Computed values

trigonal Nd₁₂Al₃Zr₂N₁₂ (neodymium aluminum zirconium nitride) (P-3m1, #164); r²SCAN; atomic volume 17.3 Å³ per atom
Y2RuPd (P4/mmm); r²SCAN; atomic volume 20.4 Å³ per atom
triclinic Tl₂Cd₃₁Be₇S₄₀ (thallium cadmium beryllium sulfide) (P1, #1); r2SCANh; atomic volume 23.1 Å³ per atom
monoclinic NaNbTe₂ (sodium niobium telluride) (P2₁/m, #11); r2SCAN+rVV10; atomic volume 25.1 Å³ per atom
trigonal HfZnP₂ (hafnium zinc phosphide) (P3m1, #156); HSE; atomic volume 19.7 Å³ per atom
orthorhombic Ag₄₈PbS₂₃ (silver lead sulfide) (Amm2, #38); r2SCANh; atomic volume 20.9 Å³ per atom
tetragonal ScB₂C (P4₂/mbc, #135); r²SCAN; atomic volume 9.3 Å³ per atom
tetragonal intermetallic NiPt₃Zn₄ (I4/mmm, #139); r²SCAN; atomic volume 13.6 Å³ per atom
Mn2ThU7N16 (P4/mmm); r²SCAN; atomic volume 12.3 Å³ per atom
tetragonal ScNi₄P₃ (scandium nickel phosphide) (P4/mmm, #123); r²SCAN; atomic volume 12.4 Å³ per atom
wurtzite copper(I) iodide; r2SCAN+rVV10; atomic volume 26.7 Å³ per atom; vs observed: volume = 28.51 Å³/atom (diffraction)
tetragonal Ca₂FeO₃I (P4/nmm, #129); r2SCAN+rVV10; atomic volume 16.7 Å³ per atom